Sn_Po in La4PoTe3 (Pm-3m, no. 221) (substituted fraction x = 1/4) was studied in r2SCAN+SOC, where its mean density of states in a window of roughly ±0.4 eV centred on EF equals 0.670 states/eV per atom.
LaY3As4 (Cmmm) was studied in DFT (LDA), where its mean density of states in a window of roughly ±0.4 eV centred on EF equals 0.125 states/eV per atom.
Within r2SCAN+rVV10, a freestanding sheet of Cu2Te (dicopper telluride) (Cmcm, no. 63) (1-layer-thick film) (remark: doubtful) is found to have an E_vac − EF of 4.36 eV.
ordered In0.2Ga0.2Al0.6Sb (P1, no. 1) was studied in DD-r2SCANH, where its calculated maximum gap around the Fermi energy equals 1.356 eV and its calculated HOMO-LUMO gap equals 1.356 eV.
The (101) surface of Ti2MoGa2 intermetallic (P4/mbm, no. 127) (film thickness 12.1 Å) was studied in BEEF-vdW (remark: doubtful: it includes the strain energy of another functional's geometry), where its surface energy γ equals 2.00 J/m^2.
A slab model of the (100) surface of RuB2 (ruthenium diboride) (film thickness ~10 Å) was studied in DFT-HSE06, where its calculated VBM–CBM gap equals 0.00 eV.
Neutral Va_O in barium scandium iridium oxide Ba2ScIrO6 (Fm-3m, no. 225) (simulation box of 30 atoms) was studied in DFT-PBEsol, where its mean density of states in a window of roughly ±0.4 eV centred on EF equals 0.452 states/eV per atom, its spin polarization near EF equals -25.39 %, its net spin magnetisation per cell equals 5.494 μB and its largest local magnetic moment (spin contribution) equals 0.925 μB.
Within DFT-r2SCAN, Bi substituting for Sb (8-fold site) in Zr5Sb4 (P63/mcm) (1 in 16) is found to have a mean density of states in a window of roughly ±0.4 eV centred on EF of 0.569 states/eV per atom.
Sr2Zr2Sb2OF2 (I4/mmm, no. 139) was studied in DFT-r2SCAN, where its unit-cell edge length a equals 4.350 angstrom, its c lattice constant equals 20.49 angstrom, its calculated density equals 5.612 g/cc, its mean NN distance equals 2.518 angstrom and its closest atom–atom distance equals 2.175 angstrom.
the (010) ordered Mg0.5Cd0.25Zn0.25Se surface (Cm, no. 8) (film thickness 8.3 Å) was studied in HISS (remark: doubtful: it includes the strain energy of another functional's geometry), where its surface energy γ equals 0.39 J/m^2.
Neutral H_i in strontium ruthenium cobalt oxide SrRuCoO6 (P312, no. 149) (simulation box of 27 atoms) was studied in DFT-PBEsol, where its net spin magnetisation per cell equals 3.967 μB and its largest local magnetic moment (spin contribution) equals 1.001 μB.
Within r2SCAN-L, the barium nickel germanide BaNi2Ge (P63/mmc, no. 194) (remark: doubtful: it includes the strain energy of another functional's geometry) is found to have a ΔHf of -0.38 eV per atom.
Within DFT-HSE06, a (110) film of Mg2ZrTi (about 8 Å thick, with Li for the outermost Mg) is found to have a magnetization M of 0.38 μB/atom.
chalcopyrite lithium selenogallate was studied in DFT-r2SCAN, where its ΔHf equals -1.07 eV per atom.
In experiments on bulk CdSe0.2Te0.8 (alloy, F-43m), the band gap is 1.43 eV (photoluminescence). Within DFT-r2SCAN, the (100) ordered CdSe0.2Te0.8 surface (Imm2, no. 44) (film thickness 9.1 Å) is found to have a calculated minimum vertical band gap of 1.831 eV.
Within r2SCAN+SOC, Ge_C in LaPt2B2C (lanthanum platinum borocarbide) (I4/mmm, no. 139) (substituted fraction x = 1/5) is found to have a mean density of states in a window of roughly ±0.4 eV centred on EF of 0.353 states/eV per atom.
Ag2AuVSe4 (P-42m) was studied in DFT-r2SCAN, where its ΔHf equals -0.36 eV per atom.
Within DFT-HSE06, neutral Ir_Y (next to 2 Fe, 10 Ga, 3 Ir and 2 Y) in Y2FeIrGa4 intermetallic (Amm2, no. 38) (pure-element reservoirs, 32-atom supercell) (remark: not the ground state; doubtful: it includes the strain energy of another functional's geometry) is found to have a defect formation energy of 2.59 eV.
Within DFT-PBEsol, Pd2Au16In9 intermetallic (Cm, no. 8) (intermediate pair) is found to have a mean density of states in a window of roughly ±0.4 eV centred on EF of 0.326 states/eV per atom.
ordered Ga0.125Al0.875N (Amm2, no. 38) was studied in LAK, where its calculated maximum gap around the Fermi energy equals 4.059 eV and its calculated HOMO-LUMO gap equals 4.059 eV.
P substituting for C in W2C (Pbcn) (25% P) was studied in DFT-r2SCAN, where its mean density of states in a window of roughly ±0.4 eV centred on EF equals 0.481 states/eV per atom.
Within r2SCAN+rVV10, IrCo5 intermetallic (P-62m, no. 189) is found to have a mean density of states in a window of roughly ±0.4 eV centred on EF of 0.813 states/eV per atom, a spin polarization near EF of -63.05 % and a largest local magnetic moment (spin contribution) of 1.934 μB.
Within DFT-r2SCAN, Sn2La3BiPb2O12 (R3) is found to have an electron band mass of 0.96 m₀.
Si_P in BeGePAs (Cc, no. 9) (substituted fraction x = 1/8) was studied in DFT-PBEsol, where its substitution energy E_sub equals 1.53 eV.